r²SCAN predicts that TiNbRu2 in P4/mmm (remark: without LO-TO splitting) has a highest zone-center phonon frequency of 304 cm-1.
GGA-PBEsol gives Na<sub>2</sub>Cd<sub>3</sub>S<sub>4</sub> in P-43m, #215 (remark: without LO-TO splitting) a highest zone-center phonon frequency of 332 cm-1.
GGA-PBEsol predicts that an atomically thin sheet of tantalum disulfide (TaS<sub>2</sub>) (remark: without LO-TO splitting) has a highest zone-center phonon frequency of 394 cm-1.
Buckingham (force field) gives titanium dioxide (TiO<sub>2</sub>) in P3<sub>2</sub>21, #154 (+1.6% equibiaxial strain in (0001)) (remark: without LO-TO splitting) a highest zone-center phonon frequency of 912 cm-1. In experiments on unstrained TiO2 (rutile, P42/mnm), the highest zone-centre phonon is 826 cm⁻¹ (Raman).
GFN1-xTB (tight binding) predicts that PbSi<sub>4</sub>Ge<sub>5</sub> in I-4m2, #119 (remark: without LO-TO splitting) has a highest zone-center phonon frequency of 317 cm-1.
r²SCAN predicts that magnesium oxide (MgO) (remark: without LO-TO splitting) has a highest zone-center phonon frequency of 399 cm-1. In the lab, MgO (Fm-3m) shows a highest zone-centre phonon of 396 cm⁻¹ (rocksalt, single crystal, 300 K, infrared spectroscopic ellipsometry).
GGA-PBE gives ZrSe2 in P42/nmc (remark: without LO-TO splitting) a highest zone-center phonon frequency of 223 cm-1.
r²SCAN+D3(BJ)-ATM predicts that 2H-tungsten diselenide (ε<sub>biax</sub> = -3.6% in the (0001) plane, all other strains zero) (remark: without LO-TO splitting) has a highest zone-center phonon frequency of 320 cm-1. Experiment gives unstrained WSe2 (P63/mmc) a highest zone-centre phonon of 310 cm⁻¹ (resonant Raman scattering).
r²SCAN predicts that L12 Pt3Mn in Pm-3m (remark: without LO-TO splitting) has a highest zone-center phonon frequency of 207 cm-1.
MACE-MPA-0 (machine-learned potential) predicts that MnCo2B in Pnma (remark: without LO-TO splitting) has a highest zone-center phonon frequency of 609 cm-1.
GGA-PBEsol predicts that Ge<sub>3</sub>Si in P3m1, #156 (-1.5% equibiaxial strain in (0001)) (remark: without LO-TO splitting) has a highest zone-center phonon frequency of 409 cm-1.
revPBE gives KLaHf<sub>2</sub>S<sub>6</sub> in P4/mmm, #123 (remark: without LO-TO splitting) a highest zone-center phonon frequency of 424 cm-1.
PET-MAD-S 1.6 (machine-learned potential) gives cesium hexachlorogermanate (Cs<sub>2</sub>GeCl<sub>6</sub>) in Fm-3m, #225 (-2.25% equibiaxial strain in (001)) (remark: without LO-TO splitting) a highest zone-center phonon frequency of 296 cm-1.
MACE-MPA-0 (machine-learned potential) gives LaSc3O6 in P3m1 (remark: without LO-TO splitting) a highest zone-center phonon frequency of 637 cm-1.
SevenNet-l3i5 (machine-learned potential) gives TaSbSe<sub>5</sub> in Cmcm, #63 (remark: without LO-TO splitting) a highest zone-center phonon frequency of 273 cm-1.
GGA-PBE predicts that zinc oxide (ZnO) in P4<sub>2</sub>/mnm, #136 (+0.5% equibiaxial strain in (001)) (remark: without LO-TO splitting) has a highest zone-center phonon frequency of 549 cm-1. In the lab, unstrained ZnO (P63mc) shows a highest zone-centre phonon of 551.7 cm⁻¹ (single crystal, 10 K, inelastic neutron scattering).
PET-MAD-S 1.6+D3(BJ) (machine-learned potential) predicts that ScGa<sub>3</sub>Al<sub>2</sub>P<sub>6</sub> in P3m1, #156 (remark: without LO-TO splitting) has a highest zone-center phonon frequency of 463 cm-1.
GFN1-xTB (tight binding) gives an atomically thin sheet of WMoS<sub>2</sub>Se<sub>2</sub> (+0.8% equibiaxial in-plane strain) (remark: without LO-TO splitting) a highest zone-center phonon frequency of 399 cm-1.
r²SCAN gives BaPbO2 in P4/mmm (remark: without LO-TO splitting) a highest zone-center phonon frequency of 299 cm-1.
GGA-PBE predicts that InB3P4 in P-43m (remark: without LO-TO splitting) has a highest zone-center phonon frequency of 633 cm-1.
r²SCAN predicts that Cs2LiSbI6 in No. 225 (P = 1.5 GPa) (remark: without LO-TO splitting) has a highest zone-center phonon frequency of 217 cm-1.
GGA-PBE gives titanium aluminide (TiAl) in P-6m2, #187 (remark: without LO-TO splitting) a highest zone-center phonon frequency of 336 cm-1.
MACE-MPA-0+D3(BJ) (machine-learned potential) gives YSc<sub>2</sub>N<sub>3</sub> in C2/m, #12 (ε<sub>biax</sub> = +1.5% in the (001) plane, all other strains zero) (remark: without LO-TO splitting) a highest zone-center phonon frequency of 610 cm-1.
GGA-PBEsol predicts that wurtzite lithium fluoride (remark: without LO-TO splitting) has a highest zone-center phonon frequency of 532 cm-1. Measurements on LiF (Fm-3m) find a highest zone-centre phonon of 305.2 cm⁻¹.
PET-MAD-S 1.6 (machine-learned potential) gives tantalum pentoxide (Ta<sub>2</sub>O<sub>5</sub>) in Cmmm, #65 (at p = 7.5 GPa) (remark: without LO-TO splitting) a highest zone-center phonon frequency of 878 cm-1.
PET-OMat-S (machine-learned potential) predicts that VTaNbC<sub>3</sub> in P3m1, #156 (remark: without LO-TO splitting) has a highest zone-center phonon frequency of 633 cm-1.
GGA-PBEsol predicts that SmS in Fm-3m (remark: without LO-TO splitting) has a highest zone-center phonon frequency of 239 cm-1. Measurements on SmS (Fm-3m) find a highest zone-centre phonon of 185.5 cm⁻¹ (black (divalent) phase, single crystal, 295 K, infrared reflectivity).
SevenNet-0 (machine-learned potential) gives Sr<sub>2</sub>RuNbO<sub>6</sub> in C2/m, #12 (remark: without LO-TO splitting) a highest zone-center phonon frequency of 708 cm-1.
r²SCAN predicts that WC-type niobium nitride (remark: without LO-TO splitting) has a highest zone-center phonon frequency of 534 cm-1.
r²SCAN predicts that AlGa<sub>3</sub>N<sub>4</sub> in P3m1, #156 (uniaxially strained by -2.25% along [11-20], zero transverse strain) (remark: without LO-TO splitting) has a highest zone-center phonon frequency of 796 cm-1.
PET-OMat-S (machine-learned potential) gives HfTaSi<sub>4</sub> in F222, #22 (remark: without LO-TO splitting) a highest zone-center phonon frequency of 390 cm-1.
r²SCAN gives MgAgSb in F-43m (remark: without LO-TO splitting) a highest zone-center phonon frequency of 171 cm-1.